With HSE06 hybrid DFT, we obtain for TlCa2TaO6 in P21/c, No. 14 a computed band gap of 3.8 eV.
With GW (G₀W₀@r²SCAN), we obtain for RbNa3O2 in P4/nmm (start: r²SCAN) a computed band gap of 4.3 eV.
With HSE06 hybrid DFT, we obtain for Ho2LuScS6 in R3 (remark: 4f levels left out) a computed band gap of 3.1 eV.
With HSE06 hybrid DFT, we obtain for PrLuSe3 in Cmcm, No. 63 (remark: 4f levels left out) a computed band gap of 1.0 eV. As measured, it has a band gap of 1.56 eV (powder, diffuse reflectance).
Calculations on TlInZr2Te4 in P-3m1, No. 164 with r2SCAN meta-GGA yield a computed band gap of 0.0 eV.
Calculations on YbGe2 (ytterbium digermanide) in P6/mmm, No. 191 with r2SCAN meta-GGA yield a computed band gap of 0.0 eV.
Calculations on SrGa2Bi2 in P63/mmc, No. 194 with r2SCAN meta-GGA yield a computed band gap of 0.0 eV.
Calculations on CaHgF4 in Cmmm with HSE06 hybrid DFT yield a computed band gap of 4.5 eV.
With r2SCAN meta-GGA, we obtain for RbMn2(PO4)2 in P-1, No. 2 a computed band gap of 0.1 eV.
With DD-r²SCANH with spin-orbit coupling, we obtain for CdSnSBr2 in Cmcm, No. 63 a computed band gap of 3.5 eV. Experimentally, CdSnSBr2 (orthorhombic) has a band gap of 2.72 eV.
With HSE06 hybrid DFT, we obtain for BaBiTaO6 in P-6c2, No. 188 a computed band gap of 2.8 eV.
With r²SCAN+U, we obtain for AcBiNi2O6 in R3, No. 146 a computed band gap of 0.8 eV.
Calculations on Ca4P2Te in C2/m with HSE06 hybrid DFT yield a computed band gap of 2.0 eV.
With HSE06 hybrid DFT, we obtain for BeCO3 in P212121 a computed band gap of 7.9 eV.
With GW (G₀W₀@r²SCAN), we obtain for TlRhSnBr6 in R3, No. 146 (start: r²SCAN) a computed band gap of 2.6 eV.
With HSE06 hybrid DFT, we obtain for Sc(SO4)Br in Pnma, No. 62 a computed band gap of 4.9 eV.